Al5Co2Cu in Pm was studied in DFT (PBEsol), where its intrinsic resistivity at 300 K equals 19.4 μΩ·cm.
BaScPt2Zn in I-4m2 was studied in DFT (r2SCAN), where its intrinsic resistivity at 300 K equals 32.8 μΩ·cm.
Within DFT (r2SCAN), Hf2MoPd in Fm-3m is found to have an intrinsic resistivity at 300 K of 11.2 μΩ·cm.
Within DFT (PBEsol), Hf3N4Ta in Pmm2 (+2.25% [100] uniaxial strain, lateral dimensions fixed) is found to have an intrinsic resistivity at 300 K of 19.7 μΩ·cm.
Within DFT (PBEsol), Co6MgP4 in P-6m2 is found to have an intrinsic resistivity at 300 K of 50.9 μΩ·cm.
Within DFT (PBEsol), L12 InPt3 in Pm-3m is found to have an intrinsic resistivity at 300 K of 20.0 μΩ·cm.
Within DFT (PBEsol), GeHf in P6_3/mmc is found to have an intrinsic resistivity at 300 K of 16.7 μΩ·cm. When GeHf (Pnma) is measured, the resistivity is 160 μΩ cm (polycrystal, 293 K, four-probe).
TiAgIn in P63/mmc was studied in DFT (PBEsol), where its intrinsic resistivity at 300 K equals 35.0 μΩ·cm.